First-principles data

1. In2GaAl4P7 [Imm2], neutral In vacancy, 28-atom cell, from the pure elements: DFT-PBEsol defect formation energy 4.16 eV
2. ZrMoGe [Pnma], (100) face, slab thickness = 3.5 Å: DFT (LDA) (remark: doubtful: it includes the strain energy of another functional's geometry) E_surf 2.68 J/m2
3. D022 vanadium trialuminide, strontium at the vanadium position, 1-in-9 replacement: DFT-r2SCAN lattice constant a 3.798 Å, c 8.399 Å, ⟨d⟩ from the doped site to its 12 NNs 2.902 Å, per-atom volume change ΔV/V_0 4.866 %
4. Ga3B5N7As [R3m], Be substituting for B (site 3 of 5), 5% Be: rVV10 (remark: doubtful: the cell isn't fully relaxed) average DOS within approximately ±0.4 eV of the Fermi level 0.102 states/eV per atom
5. SrNbO3 [R-3m]: DFT-PBEsol mean atomic volume 13.0 Å³ per atom [measured: SrNbO3 (Pnma): volume 13.07 Å³/atom (diffraction)]
6. BeCdHgS3 [P3m1], (11-20) surface, 7.8 Å film: DFT (LDA) electron affinity χ 4.56 eV
7. Sc2CoAl4Ge2 [I4/mmm]: DFT-PBEsol B_0 104 GPa
8. MgLa2ZrO6 [P2_1/c], (010) face, slab thickness = 5.8 Å: DFT-r2SCAN E_surf 1.21 J/m2
9. LiIr2AgO6 [R3], neutral Ir vacancy (site 1 of 2), 40-atom cell: DFT-PBEsol (remark: doubtful: a reported test of magnetic order or of stability may not show what is said of it) maximum displacement of a host atom from its unrelaxed position 1.050 Å
10. BaPb3Mg2F12 [Amm2]: GAM (remark: doubtful: it includes the strain energy of another functional's geometry) ΔE_mix vs. I4/mmm Ba2MgF6 and I4/mmm Pb2MgF6 -11.09 meV per atom
11. Ti2VMo2, (0001) film, about 14 Å thick, orientation given in the ordered crystal's axes, with hafnium in place of the outermost titanium: DFT-PBEsol average DOS within approximately ±0.2 eV of the Fermi level 1.147 states/eV per atom
12. Ti2NbAl9 [I4/mmm], scandium at the titanium position, 1-in-8 replacement: TM (remark: doubtful: it includes the strain energy of another functional's geometry) ΔE_sub 0.38 eV